Simulation summary

According to r²SCAN, LiB2O2N (I-4m2) has a magnetization M of 0.00 Bohr magnetons per atom.

At the optB86b-vdW level, BaTe2Cl (Cmcm) shows a mass per unit volume of 5.52 g/cm^3, an energy above the lowest-energy combination of other phases of 42 meV/atom and a DOS at EF of 0.18 per eV per atom.

According to r2SCAN+rVV10, LiOH (Ama2) has a formation enthalpy of -1.67 eV/atom. In the lab, LiOH (tetragonal, P4/nmm) shows a formation enthalpy of -487.2 kJ/mol, or -1.683 eV/atom (298 K).

According to r2SCAN+U, Sr3Fe2O4Cl2 (I4/mmm) has a formation enthalpy of -2.47 eV/atom.

According to r²SCAN, GaCr3S6 (R3) has a formation enthalpy of -0.93 eV/atom.

At the GGA-PBE level, Rb2CrF6 (Fm-3m) shows a mass per unit volume of 3.35 g/cm^3 and a cohesive energy (E_coh) of 4.16 eV/atom.

At the r²SCAN level, YIrSn (Pnma) shows a formation enthalpy of -0.91 eV/atom.

According to HSE, Tl2Cu2HfSe4 (C222) has a theoretical direct gap Eg^dir of 2.32 eV.

According to r2SCAN+rVV10, 2H-CdI2 (P-3m1) has a mean atomic volume of 35.9 A^3/atom. Experimentally, CdI2 (P3m1) has a volume of 35.47 Å³/atom (diffraction).

According to r²SCAN, YMgSi (P-62m) has a mean atomic volume of 21.6 A^3/atom.

At the r2SCAN+rVV10 level, WSi2N4 (P63/mmc) shows a mean atomic volume of 10.4 A^3/atom.

At the HSE level, RbAuO (I4/mmm) shows a theoretical direct gap Eg^dir of 2.84 eV.

At the GGA-PBEsol level, V5RuGa2 (P-4m2) shows a mass per unit volume of 7.86 g/cm^3 and a DOS at EF of 1.17 per eV per atom.

At the HSEsol level, Li4GeSe4 (I-42m) shows a magnetization M of 0.00 Bohr magnetons per atom.

At the r²SCAN level, CaZnN (P4/nmm) shows a magnetization M of 0.00 Bohr magnetons per atom.

According to r2SCAN+rVV10, CsHg3Cl5 (I4mm) has a mean atomic volume of 28.8 A^3/atom.